We ran DFT-PBE on hexagonal rubidium manganese bromide (RbMnBr3) (space group #194) and found that its total magnetic moment per atom is 1.00 μB per atom. We ran DFT-PBEsol on a (11-20) slab of rhombohedral GaAlPSb (space group #160) (6.2 Å thick film) and found that its E_vac − EF is 5.03 eV. When a (11-20) slab of trigonal hafnium tungsten carbide (HfWC) (space group #156) (4.6 Å thick film) is calculated with DFT (r2SCAN), the mean nearest-neighbour distance is 2.098 angstrom, the film thickness measured between the outermost atomic centers is 3.155 angstrom and the shortest interatomic distance is 2.018 angstrom. When a Sn_{Ga} center in rhombohedral indium gallium zinc oxide (InGaZnO4) (space group #160) (1 out of 4) is calculated with DFT-PBE (remark: doubtful: it includes the strain energy of another functional's geometry), the substitution energy is 1.76 eV. We ran TPSS on a (100) slab of tetragonal Cd5Se4Te (space group #119) (4.5 Å thick film) and found that its ionization potential is 5.52 eV. We ran DFT-PBE on the (11-20) surface of Cd3HgSeTe3 (space group R3m) (11.3 Å film) and found that its ionization potential is 5.11 eV. Experiment gives TiO2 (rutile, P42/mnm) a mean surface energy of 2.2 J/m² (anhydrous surface). We ran MACE-MPA-0 (machine-learned potential) on a (001) slab of TiO2-II (space group #60) (9.8 Å thick film) and found that its γ_surf is 0.77 J m⁻². We ran SevenNet-l3i5 (machine-learned potential) on SrIrO3 (space group Cmcm) and found that its average volume per atom is 12.7 Å^3/atom. We ran DFT-PBEsol on trigonal cadmium zinc telluride (CdZnTe2) (space group #156) and found that its unit-cell parameter a is 4.410 angstrom, its lattice constant c is 7.302 angstrom, its ρ is 5.846 g cm⁻³, its mean nearest-neighbour distance is 2.673 angstrom and its shortest interatomic distance is 2.628 angstrom. When a nanosheet of hexagonal indium gallium sulfide (InGaS2) (space group #186) (2 ML) is calculated with DFT (LDA) (remark: doubtful), the ionization potential is 6.45 eV. When orthorhombic zirconium titanium oxide (ZrTiO4) (space group #47) is calculated with SevenNet-l3i5 (machine-learned potential), the average volume per atom is 12.1 Å^3/atom. We ran DFT (r2SCAN) on a (110) slab of tetragonal tungsten molybdenum nitride (WMoN) (space group #109) (4.5 Å thick film) and found that its electronic DOS in a window of about ±0.2 eV centered on the Fermi energy is 0.901 states/eV per atom. When a Ge_{Ga} center in trigonal indium gallium arsenide (InGaAs2) (space group #156) (doped at 1 in 9, biaxially strained by -1.5% in the (0001) plane) is calculated with rev-vdW-DF2 (remark: doubtful: it includes the strain energy of another functional's geometry), the substitution energy is 1.04 eV. We ran PET-MAD-S 1.6 (machine-learned potential) on YScTa2Ga4As4 (space group C222) and found that its B0 is 111 GPa. Measurements on bulk Li (bcc, Im-3m) find a band gap of 0 eV (a metal, no gap). We ran BLYP on a (110) slab of bcc Li (9.7 Å thick film) and found that its calculated bandgap energy is 0.00 eV. As measured, Ti3InN (Pm-3m) has a = 4.19 Å (powder) and a density of 6.15 g/cm³ (cubic, X-ray density). We ran DFT-PBE on inverse perovskite Ti3InN and found that its unit-cell parameter a is 4.201 angstrom, its ρ is 6.102 g cm⁻³, its mean nearest-neighbour distance is 2.274 angstrom and its mean In–neighbor distance (12 nearest neighbors) is 2.970 angstrom. When a (100) slab of orthorhombic Cd2SeTe (space group #31) (8.9 Å thick film) is calculated with DFT (r2SCAN), the mean nearest-neighbour distance is 2.659 angstrom, the film thickness measured between the outermost atomic centers is 7.480 angstrom and the shortest interatomic distance is 2.584 angstrom. We ran DFT-PBEsol on orthorhombic indium gallium aluminum arsenide (InGaAl6As8) (space group #44) and found that its ΔE_mix vs. Amm2 GaAl3As4 and Amm2 InAl3As4 is 1.513 meV per atom. When a Br_{S} center in beta-HgS (space group #216) (1 out of 16) is calculated with DFT-PBEsol, the calculated HOMO-LUMO energy gap ΔEHL is 0.000 eV. When rhombohedral titanium chromium carbide (TiCrC2) (space group #166) is calculated with DFT (r2SCAN), the electronic DOS in a window of about ±0.2 eV centered on the Fermi energy is 0.445 states/eV per atom and the Fermi-surface average of vF is 3.116 10⁵ m/s. When a (001) slab of monoclinic W3Mo2 intermetallic (space group #12) (5.0 Å thick film) is calculated with DFT-PBEsol, the γ_surf is 3.68 J m⁻². We ran PBE+D3(BJ) on tetragonal tin copper oxide (SnCuO2) (space group #99) and found that its unit-cell parameter a is 3.859 angstrom, its lattice constant c is 4.059 angstrom, its ρ is 5.887 g cm⁻³, its mean nearest-neighbour distance is 2.035 angstrom and its average interlayer spacing is 4.059 angstrom. When a Mn_{Cd} center in B1 CdS (1 out of 16) is calculated with DFT (r2SCAN), the substitution energy is -0.61 eV. We ran revTPSS on a Si_{B} center in dolomite-type MgB2SnO6 (12.5% Si doping) and found that its calculated maximum gap around the Fermi energy is 3.443 eV and its calculated HOMO-LUMO energy gap ΔEHL is 0.000 eV.